[PBE+D3] Cd1 Mg2 O4 Zn1 (space group P4/mmm), (110) plane strained biaxially by -1%: computed band gap = 0.22 eV
[DFT-PBE] monoclinic ZrO2, uniaxial strain ∥ [010]: +2%: computed band gap = 3.69 eV; vs experiment: unstrained ZrO2 (P21/c): band gap = 5.5 eV
[hybrid DFT (HSE06)] GeSnO2 (space group P4/nmm), at 8 GPa: computed band gap = 0.00 eV
[HSE03] Nb1 O10 Ta1 V2 (space group Pm): computed band gap = 2.44 eV